Computed values

According to r2SCAN, orthorhombic Nb₃VCN₂ (#71) has a mass density of 7.596 g/cm3, an average nearest-neighbour interatomic distance of 2.084 angstrom, a unit-cell parameter a of 4.339 angstrom, a length of lattice vector b of 4.399 angstrom, a unit-cell edge length c of 8.468 angstrom and an average nearest-neighbor distance at the 4-coordinate V site of 2.110 angstrom.
At the r2SCAN level, trigonal Ga₆P₂AsSb₃ (#156) (uniaxial strain ε = +3.6% along [0001]) shows a strain averaged over the two transverse directions of -0.579 %.
According to PBEsol, Ba3Sc4O9 (R-3) (+4.5% biaxial strain in the (11-20) plane) (remark: without LO-TO splitting) has a top zone-centre optical mode of 657 cm⁻¹.
At the PBEsol level, cubic Mg₂HgSn (#225) shows a mean atomic volume of 22.0 A^3/atom.
According to HSE06, tetragonal W₂Al₃ (#83) has a formation energy from the elements of 0.06 eV per atom.
According to PBEsol, InAl2NAs2 (Imm2) (-1.5% biaxial strain in the (100) plane) has a lowest Γ-point phonon frequency excluding acoustic modes (imaginary reported as negative) of 90.86 cm⁻¹.
According to HSE03, tetragonal CaAuMnSi₂ (#119) has an elastic modulus C13 of 57.15 GPa, an elastic modulus C33 of 164.2 GPa, an elastic modulus C44 of 55.21 GPa, a largest atomic spin magnetic moment of 4.187 Bohr magnetons, a Poisson's ratio (Voigt–Reuss–Hill average) of 0.255 and an aggregate compressional wave velocity V_P of 4.960 km s⁻¹.
According to PBEsol, tetragonal AgCu₂I₄ (#111) ((001) biaxial strain, ε_∥ = +2.4%, ε_⊥ = 0) (remark: without LO-TO splitting) has a top zone-centre optical mode of 156 cm⁻¹.
At the PBEsol level, tetragonal ScSbO₄ (#88) (remark: without LO-TO splitting) shows a top zone-centre optical mode of 724 cm⁻¹.
At the PBEsol level, Cs2KCuF6 (Fm-3m) shows a largest atomic spin magnetic moment of 1.121 Bohr magnetons.
According to PBEsol, rhombohedral EuOH (#166) ((0001) plane strained biaxially by -1.5%) has a mean atomic volume of 12.9 A^3/atom.
According to vdW-DF, B19 VPt (#51) has a mean atomic volume of 14.8 A^3/atom. Experimentally, VPt (P4/mmm) has a volume of 14.08 Å³/atom (diffraction).